compound; symmetry; system; functional; remark; result; measured
Mg4TeSe3; #221; -2% biaxial strain in the (111) plane; HISS; -; "theoretical E_g^dir 2.356 eV; strain energy per atom 7.738 meV atom⁻¹; mean in-plane normal stress in the tension-positive convention -2.922 GPa"; -
rutile WO2; P42/mnm; -; GGA-PBEsol; -; atomic volume 10.9 Å^3/atom; WO2 (P21/c): volume 11.09 Å³/atom (diffraction)
Ga5N4Sb; #119; -; GFN1-xTB (tight binding); without LO-TO splitting; top zone-centre optical mode 494 cm^-1; -
GeSi5; #156; -; HSE03; -; theoretical E_g 0.94 eV; -
TiRuAl2; #216; at 4 GPa; HSE; -; theoretical E_g 0.95 eV; -
CGe2Si5; #121; +2.25% shear strain between [110] and [001]; r²SCAN; without LO-TO splitting; top zone-centre optical mode 674 cm^-1; -
LuScTe2BrCl; #25; +1.5% biaxial strain in the (001) plane; rVV10; -; lowest zone-center optical phonon frequency (negative if imaginary) 48.15 cm^-1; -
NbTiMo4; #156; -; PET-MAD-S 1.6 (machine-learned potential); without LO-TO splitting; top zone-centre optical mode 247 cm^-1; -
LiGa3As2Te2; #115; -; r²SCAN; -; theoretical E_g^dir 1.003 eV; -
LaBiTiAlO6; #146; -; GGA-PBEsol; -; incompressibility 187 GPa; -
Ca3SeC3; #65; +0.5% uniaxial strain along [010]; HSE; -; lowest zone-center optical phonon frequency (negative if imaginary) 56.28 cm^-1; -
SrCa2As2; #164; -1.2% biaxial strain in the (0001) plane; HSE; -; theoretical E_g^dir 2.546 eV; -
AuIrSe2; R-3m; -; GGA-PBEsol; -; incompressibility 108 GPa; -
MgSrPdAg; #160; -; GGA-PBEsol; -; atomic volume 23.9 Å^3/atom; -
MgSc4Zr; #123; -; optB88-vdW; -; theoretical E_g 0.00 eV; -
In5AlP4As2; #156; +0.8% biaxial strain in the (0001) plane; HSE; -; "a 4.197 Å; lattice constant c 20.43 Å; mass density 4.661 g/cc; nearest-neighbor distance averaged over all atoms 2.533 Å; shortest bond length from As to its first coordination sphere 2.536 Å; distance from As to its farthest first-shell neighbor 2.656 Å"; -
Sc3CoIn2; #123; -1.2% biaxial strain in the (110) plane; PBEsol+SOC; doubtful; electronic density of states near the Fermi level (within about 0.2 eV) 0.513 states/eV per atom; -
Fr6H2BrCl3; #8; -1.5% biaxial strain in the (100) plane; HSE; -; atomic volume 43.1 Å^3/atom; -
TaNb3As4; #5; -; PET-OMat-S (machine-learned potential); -; "speed of sound (shear waves, polycrystal) 3.155 km/s; Debye characteristic temperature from elastic data 400.4 K"; -
Pt2AuZn3; #123; at 3 GPa; HSE; -; atomic volume 14.6 Å^3/atom; -
iron monoboride; #63; +4.5% shear strain between [100] and [001]; GGA-PBEsol; -; net magnetic moment μ 0.56 μB/atom; unstrained FeB (FeB type, Pnma): saturation moment per atom 0.56 μB (bulk magnetic measurements)
NbAs2; C2/m; +3% biaxial strain in the (100) plane, other dimensions held; GGA-PBEsol; -; lowest zone-center optical phonon frequency (negative if imaginary) 119.5 cm^-1; -
ilmenite-type sodium niobium oxide; -; -; r2SCAN+D3(BJ); -; atomic volume 12.6 Å^3/atom; volume 12.83 Å³/atom (diffraction)
Al3P2As; #156; +1.5% uniaxial strain along [1-100]; HSE; -; theoretical E_g 1.99 eV; -
NaAgF6; #148; -; LDA; -; atomic volume 12.3 Å^3/atom; -
LaPtNiSn; #160; -; HSE; -; atomic volume 21.4 Å^3/atom; -
NiAu2CuSn2; #71; -; PET-OMat-S (machine-learned potential); -; lowest zone-center optical phonon frequency (negative if imaginary) 47.52 cm^-1; -
CaPbSO6; #149; -; GGA-PBEsol; -; atomic volume 12.4 Å^3/atom; -
L10 InMg; -; -; r²SCAN; -; atomic volume 22.7 Å^3/atom; volume 23.03 Å³/atom (diffraction)
W3As4; #139; -; HISS; -; atomic volume 15.5 Å^3/atom; -
H2AlI5; #1; -; LDA; -; CBM effective mass 0.73 m_0; -
MnPd2In; Fm-3m; at 5 GPa; rMS-RPBEl; -; theoretical E_g 0.00 eV; -